Calculations on Ni4CuAl3 [P4/mmm] with optB86b-vdW yield an atomic volume of 12 A^3/atom. Calculations on Ga3Y6In2Si [I4mm, #107] with GGA-PBEsol yield an atomic volume of 23 A^3/atom. With r2SCAN+D3(BJ)-ATM, we obtain for ScYF6 [Fm-3m, #225] an atomic volume of 18 A^3/atom. With r²SCAN, we obtain for CdZnSn2Sb4 [I-4] (at 4.5 GPa) an atomic volume of 31 A^3/atom. With BEEF-vdW, we obtain for Sc3Cd3As3SeS2 [Cm, #8] an atomic volume of 29 A^3/atom. Calculations on Zn2CdSSe2 [I-4m2, #119] with GGA-PBEsol yield an atomic volume of 23 A^3/atom. With SCAN, we obtain for InBaSiH [P3m1, #156] an atomic volume of 23 A^3/atom. In experiments on LiO (P63/mmc), the volume is 8.37 Å³/atom (diffraction). With MACE-MPA-0 (machine-learned potential), we obtain for LiO [P-6m2] an atomic volume of 9 A^3/atom. Experiment gives unstrained WO2 (P21/c) a volume of 11.09 Å³/atom (diffraction). Calculations on tungsten dioxide [Fm-3m, #225] (+1% (001) biaxial strain) with HSE yield an atomic volume of 10 A^3/atom. With GGA-PBEsol, we obtain for Nb2TaSi2C5 [P3m1, #156] an atomic volume of 12 A^3/atom. Calculations on Zn7S4TeSe2 [Cm, #8] with GGA-PBEsol yield an atomic volume of 21 A^3/atom. Calculations on Zn3PdN [Pm-3m, #221] with HSE yield an atomic volume of 14 A^3/atom. Measurements on unstrained TeO3 (R-3c) find a volume of 11.27 Å³/atom (diffraction). Calculations on tellurium trioxide [R-3c, #167] (+1% axial strain in the [0001] direction) with OFR2 yield an atomic volume of 12 A^3/atom. In the lab, unstrained AlCu (C2/m) shows a volume of 14.03 Å³/atom (diffraction). Calculations on AlCu [Pm-3m, #221] (+2.4% (001) biaxial strain) with HSE yield an atomic volume of 13 A^3/atom. Calculations on Mo4V2C3 [P31m] with optB88-vdW yield an atomic volume of 12 A^3/atom. With PET-OMat-S (machine-learned potential), we obtain for Ir5Si [Cmmm, #65] an atomic volume of 14 A^3/atom. In experiments on unstrained Nb2O5 (C2/m), the volume is 14.64 Å³/atom (diffraction). Calculations on niobium(V) oxide [C2/m, #12] (+2% axial strain in the [001] direction) with MS-B86bl (remark: doubtful: it relaxed to a cell whose proportions differ from the given one's by over 8%) yield an atomic volume of 19 A^3/atom. With r²SCAN, we obtain for Bi2TlO4F [C2/m] an atomic volume of 15 A^3/atom. Calculations on Mn2CaP2 [P-3m1, #164] with r²SCAN yield an atomic volume of 18 A^3/atom. With HSE, we obtain for K3Rb3TeS2Se3 [R3, #146] (+0.75% axial strain in the [1-100] direction) an atomic volume of 38 A^3/atom. With PET-OMat-S (machine-learned potential), we obtain for yttrium nickelate [R-3c, #167] an atomic volume of 11 A^3/atom. Calculations on Rh5Ta3 [Cmmm, #65] with HSE yield an atomic volume of 15 A^3/atom. Experiment gives unstrained PbTe (Fm-3m) a volume of 33.90 Å³/atom (diffraction). With revTPSS, we obtain for lead telluride [P63/mmc, #194] (-1.2% (11-20) biaxial strain) an atomic volume of 34 A^3/atom. With r²SCAN, we obtain for Cd5MgS2Te4 [P3m1, #156] (3 GPa) an atomic volume of 30 A^3/atom. With PET-OMat-S (machine-learned potential), we obtain for CdPbSSe [P3m1, #156] an atomic volume of 29 A^3/atom. With GGA-PBEsol, we obtain for Sn3GaAu4Mg4 [P-43m, #215] an atomic volume of 21 A^3/atom. As measured, AgSrP (P63/mmc) has a volume of 23.09 Å³/atom (diffraction). With r²SCAN, we obtain for AgSrP [P63/mmc, #194] an atomic volume of 23 A^3/atom. Calculations on ordered YSb0.5As0.5 [P4/mmm, #123] with r²SCAN yield an atomic volume of 27 A^3/atom. As measured, Sn2Pt (Fm-3m) has a volume of 22.25 Å³/atom (diffraction). Calculations on fluorite-type Sn2Pt [Fm-3m, #225] with rev-vdW-DF2 yield an atomic volume of 24 A^3/atom. With DFT-LDA, we obtain for AlCd2NO2 [Cmc21, #36] an atomic volume of 13 A^3/atom. With MACE-MPA-0 (machine-learned potential), we obtain for CuAuPt2 [P4/mmm, #123] an atomic volume of 15 A^3/atom. Calculations on Au3CuI4 [P-43m, #215] with GGA-PBEsol yield an atomic volume of 31 A^3/atom.